HSE06@PBE gives ordered WS1.25Se0.75 [Cm, monoclinic] (ordered Cm structure with 35% unlike-atom pairs) a computed direct band gap of 1.700 eV.
PBEsol0 gives CsGeBr3 [Pm-3m, cubic] (cell parameters taken from CsSnBr3) a computed direct band gap of 2.628 eV.
r²SCAN0 predicts that Sc2AlN3 [I4/mmm] (+2% uniaxial strain along [110]) has a computed direct band gap of 2.540 eV.
PBEsol0 gives γ-GaSe [R3m] (+1.5% biaxial strain in the (0001) plane, other dimensions held) a computed direct band gap of 1.693 eV. Experimentally, unstrained GaSe (R3m) has a band gap of 2.0 eV.
HSE03 predicts that SnCdCu2O4 [C2/m, monoclinic] (ε_biax = -2% in the (001) plane) has a computed direct band gap of 1.780 eV.
RPBE predicts that CuNaSe [P4/nmm, tetragonal] has a computed direct band gap of 0.167 eV.
HSE06 predicts that TiSn2Ba3O9 [P4/mmm, tetragonal] has a computed direct band gap of 3.264 eV.
PBE predicts that YLa3O4Cl4 [I4mm, tetragonal] has a computed direct band gap of 4.200 eV.
LAK predicts that Sr2NCl [R-3m, rhombohedral] (ε_biax = -1.5% in the (0001) plane) has a computed direct band gap of 2.209 eV.
HSE06@PBE gives high quartz (SiO2) (+1.5% axial strain along [1-100] at fixed cross-section) a computed direct band gap of 7.594 eV. As measured, unstrained SiO2 (P42/mnm) has an optical gap of 8.75 eV (single crystal, 290 K, optical absorption threshold).
PBEsol gives Mg2SnSiO6 [R3] (on the lattice of Mg2GeSiO6) a computed direct band gap of 4.124 eV.
HSE06@PBE predicts that Al3InN4 [Cm] (-1.5% uniaxial strain along [010]) has a computed direct band gap of 3.433 eV.
HSE06@PBE predicts that SiBr4 [P21/c] (+0.5% biaxial strain in the (100) plane) has a computed direct band gap of 5.444 eV.
GLLB-SC predicts that Al2ScGaO6 [R3, rhombohedral] (-2.25% biaxial (0001) strain at constant perpendicular cell length) has a computed direct band gap of 8.436 eV.
vdW-DF-C09 predicts that BN [P63/mmc, hexagonal] has a computed direct band gap of 3.543 eV. As measured, BN (hexagonal (layered), P63/mmc) has a smallest direct gap of 6.42 eV (film, 300 K, photocurrent excitation spectroscopy).
PBE predicts that rutile TiO2 (ε_biax = -0.5% in the (001) plane) has a computed direct band gap of 1.880 eV. When unstrained TiO2 (rutile, P42/mnm) is measured, the smallest direct gap is 3.2 eV.
PBEsol gives Mg2Cd3O5 [Imm2] (on the lattice of Mg2Zn3O5) a computed direct band gap of 0.862 eV.
HSE06@PBE predicts that AsTaO4 [Cmmm, orthorhombic] (at 4.5 GPa) has a computed direct band gap of 1.958 eV.
HSE06@PBE gives rutile SnO2 (ε_biax = +2% in the (001) plane) a computed direct band gap of 2.552 eV. In experiments on SnO2 (P42/mnm), the band gap is 3.7 eV (n-type).
WC predicts that cubic CsSnBr3 [Pm-3m] (-2% uniaxial strain along [110]) has a computed direct band gap of 0.507 eV.
HSE06@PBE predicts that alpha-NaH2N has a computed direct band gap of 3.287 eV.
PBE0 gives BaI2 [R-3m, rhombohedral] a computed direct band gap of 5.414 eV.
HSEsol predicts that ordered W0.5Mo0.5Se2 [P-6m2, hexagonal] has a computed direct band gap of 1.818 eV. Experiment gives W0.5Mo0.5Se2 (alloy, P63/mmc) a smallest direct gap of 1.6 eV (80 K, reflectance).
PBE0 gives Hf2SnO6 [Immm] a computed direct band gap of 4.319 eV.
rev-vdW-DF2 gives YCl3 [R-3, rhombohedral] (at 1 GPa) a computed direct band gap of 4.643 eV.
B3LYP predicts that TiHfSrBaO6 [Pmm2, orthorhombic] has a computed direct band gap of 4.535 eV.
PBEsol gives hexagonal CdS a computed direct band gap of 0.964 eV. Experimentally, it has a band gap of 2.4 eV (greenockite).
HSE06@PBE gives ordered Ga0.2Al0.8As [Imm2, orthorhombic] (+1% axial strain along [001] at fixed cross-section) a computed direct band gap of 2.135 eV.
r2SCAN predicts that ordered Cd0.2Hg0.8S [R3m, rhombohedral] (ε_biax = -1.6% in the (0001) plane) (remark: doubtful: the gap is so narrow that the bands may be crossed or inverted) has a computed direct band gap of 0.073 eV.
r2SCAN predicts that mullite-type Al4Bi2O9 (ε_biax = -1% in the (001) plane) has a computed direct band gap of 3.140 eV.
HSE06@PBE gives NbCs3O8 [I-42m, tetragonal] (cell parameters taken from Rb3NbO8) a computed direct band gap of 5.359 eV.
GW (G₀W₀@PBE) predicts that tetragonal ZrOS [P4/nmm] (-3% uniaxial strain along [110]) has a computed direct band gap of 1.538 eV.